Computed values

- Ag<sub>7</sub>Al (P-1): EAM (force field) volume 17.0 Å3/atom
- Sn2GeSeTe2 (P3m1): HSE06 ΔH<sub>f</sub> -0.23 eV/atom
- theta-aluminum oxide: PBEsol hole effective mass (harmonic mean over directions) 4.156 m_e
- Zn<sub>3</sub>Hg<sub>2</sub>S<sub>4</sub>Te (Imm2): Stillinger-Weber (force field) volume 23.4 Å3/atom
- C22H14N2 (P21/c), at 4 GPa: HSE06+D3 computed smallest valence-to-conduction band gap at the same k-point 2.686 eV, hole effective mass (harmonic mean over directions) 1.594 m_e
- SrGe<sub>3</sub>Te<sub>4</sub> (Pm): rVV10 hole effective mass (harmonic mean over directions) 0.260 m_e, median photon energy hν for optical transitions 2.037 eV
- PtNi<sub>2</sub>CuCo<sub>4</sub> (P4mm): PBEsol volume 11.3 Å3/atom
- V<sub>2</sub>CoMg (F-43m): BEEF-vdW (remark: without LO-TO splitting) highest Γ-point phonon frequency 352 cm^-1
- NaCu3ZrSe2S2 (Cmm2): LDA volume 20.3 Å3/atom
- karrooite (MgTi2O5) (Cmcm): HSE06 computed band gap 4.43 eV [experiment: band gap 3.4 eV (pseudobrookite)]
- Ba2Ni2Al (Immm), on the lattice of Ca2Ni2Al: r²SCAN ⟨d<sub>NN</sub>⟩ 2.645 angstrom, Ba-site bond length averaged over the 15 nearest neighbours 3.272 angstrom
- lanthanum ferrite (R-3c): PBEsol volume 11.3 Å3/atom [experiment: LaFeO3 (Pnma): volume 12.11 Å³/atom (diffraction)]
- Fe<sub>6</sub>PtPd (Fm-3m): MS2 volume 12.8 Å3/atom
- NbCo<sub>6</sub>Mo (P4/mmm): SevenNet-l3i5 (machine-learned potential) (remark: without LO-TO splitting) highest Γ-point phonon frequency 243 cm^-1
- CaSc2TiP4 (P2/m): r²SCAN Sc-site bond length averaged over the 6 nearest neighbours 2.673 angstrom
- Cu<sub>2</sub>HgSnS<sub>3</sub>Te (Cm), +3.6% shear strain between [001] and [010]: HSE06 (remark: doubtful) computed smallest valence-to-conduction band gap at the same k-point 0.513 eV
- COSe (R3m), +4.5% biaxial strain in the (10-10) plane: LDA conduction-band effective mass 1.25 m_e
- Cs3H2F (P-3m1): HSE06 volume 30.8 Å3/atom
- Mn<sub>2</sub>Rh<sub>3</sub>Ge (P6<sub>3</sub>/mmc): LDA (remark: not the ground state; doubtful: it includes the strain energy of another functional's geometry) ΔH<sub>f</sub> 0.15 eV/atom
- La<sub>2</sub>CrAlO<sub>6</sub> (P4/mmm): mTASK (remark: not the ground state) net magnetization 0.30 Bohr magnetons per atom
- cytosine monohydrate (C<sub>4</sub>H<sub>7</sub>N<sub>3</sub>O<sub>2</sub>): HSE06+D3 (remark: doubtful) conduction-band effective mass 6.92 m_e
- delafossite copper gallium oxide (R-3m), +1.5% uniaxial strain along [11-20]: PBE0 computed smallest valence-to-conduction band gap at the same k-point 4.498 eV [experiment: unstrained CuGaO2 (Pna21): band gap 1.47 eV (powder, diffuse reflectance absorption edge)]
- Co<sub>3</sub>Pt<sub>2</sub>Al<sub>3</sub> (R-3m): r²SCAN net magnetization 0.67 Bohr magnetons per atom
- V<sub>2</sub>CoNiSi<sub>2</sub> (P-4m2): MACE-MPA-0 (machine-learned potential) (remark: without LO-TO splitting) highest Γ-point phonon frequency 356 cm^-1